DFT results

* PdBa<sub>2</sub>O<sub>3</sub> (Immm), -1.5% biaxial strain in the (001) plane: MACE-MPA-0 (machine-learned potential) mean atomic volume 17.8 Å³/atom; vs expt.: unstrained PdBa2O3 (Immm): volume = 17.39 Å³/atom (diffraction)
* β-silicon nitride (P6<sub>3</sub>/m), +2% uniaxial strain along [0001]: GGA-PBEsol lattice constant a 7.598 Å, lattice constant c 2.969 Å, density 3.138 g cm⁻³, average nearest-neighbor distance 1.737 Å, distance from nitrogen to the closest atom in its first coordination shell 1.734 Å, maximum first-shell N–neighbour separation r<sub>max</sub> 1.755 Å; vs expt.: unstrained Si3N4 (β, P63/m): density = 3.1 g/cm³ (ceramic, hot-pressed); unstrained Si3N4 (β, hexagonal, P63/m): a = 7.607, c = 2.909 Å
* tantalum diselenide (R-3m), on the lattice of TaS2: PBE+D3(BJ) in-plane ρλ product 9.427 10⁻¹⁶ Ω m², ρ × λ parallel to the c axis 26.10 10⁻¹⁶ Ω m²
* Sn<sub>3</sub>Ag<sub>12</sub>Sb (Pmm2): LDA (remark: doubtful: it includes the strain energy of another functional's geometry) formation energy -0.02 eV atom⁻¹